First-principles data

[rev-vdW-DF2] 2H-molybdenum(IV) telluride (P63/mmc, hexagonal), at p = 1 GPa: elastic constant C33 = 64.71 GPa, elastic constant C44 = 26.53 GPa [measured: MoTe2 (P63/mmc) at ambient pressure: C33 54 GPa (Raman interlayer breathing mode frequencies), C44 25 GPa (Raman interlayer shear mode frequencies)]
[PBE+D3(BJ)] NiPtTe2 (R3m, rhombohedral): energy of formation = -0.23 eV per atom
[PBE+D4] Al2PSb (P3m1, trigonal) (remark: without LO-TO splitting): top optical phonon = 421 cm⁻¹
[GGA-PBE] chromium diselenide, sheet, uniaxial strain of +4% in the sheet plane, transverse to the shortest primitive vector: net moment = 0.72 μB per atom
[GGA-PBEsol] Sn2Ba3Te7 (I4/mmm, tetragonal), at p = 0.5 GPa (remark: doubtful): density of states within about 0.4 eV of the Fermi level = 0.345 states/eV per atom
[GFN1-xTB (tight binding)] rock-salt VN (Fm-3m): longitudinal speed of sound in a polycrystal = 5.832 km/s, transverse speed of sound in a polycrystal = 2.600 km/s, elastic Debye temperature = 431.9 K [measured: Debye temperature 527 K (NaCl type, 298 K, diffraction, X-ray Debye-Waller factors)]
[SevenNet-0 (machine-learned potential)] indium(III) arsenate (Cmcm, orthorhombic): bulk modulus = 67 GPa
[PET-OMat-S (machine-learned potential)] Co8MoNbTa2 (P3m1, trigonal): lowest optical phonon at the zone centre (negative if imaginary) = 54.05 cm⁻¹
[PW91] HfAl2SrO6 (Imm2, orthorhombic), lattice fixed to that of BaAl2HfO6: hole mass (harmonic mean over directions) = 1.171 m_e
[r²SCAN] WC-type tantalum monocarbide, at p = 3 GPa: density of states within about 0.2 eV of the Fermi level = 0.764 states/eV per atom, mean Fermi velocity = 3.898 10⁵ m/s
[GGA-PBEsol] BaSbCl (Cc, monoclinic), +1.5% axial strain in the [010] direction (remark: without LO-TO splitting): top optical phonon = 159 cm⁻¹
[GGA-PBEsol] ZnCoO2 (P3m1, trigonal), under biaxial strain of +1.5% in the (0001) plane (remark: not the ground state; doubtful): density of states within about 0.2 eV of the Fermi level = 0.407 states/eV per atom, spin polarisation near the Fermi level = -94.81 %
[HSE06@PBE] Cd4HgS5 (P3m1), P3m1 order with 20% unlike pairs: computed band gap = 1.47 eV
[GGA-PBEsol] Ga3In2P2As3 (Imm2, orthorhombic): longest distance from Ga to its first shell of neighbours = 2.464 Å
[GGA-PBEsol] TaV2WO8 (Cmm2), on the lattice of TaNb2WO8: mean distance to the nearest neighbour = 1.983 Å, mean distance from the V site to its 6 nearest neighbours = 2.038 Å
[MACE-MPA-0 (machine-learned potential)] Zr4Hf3N7 (C2/m), +2% biaxial strain in the (001) plane: volume = 12.3 Å³ per atom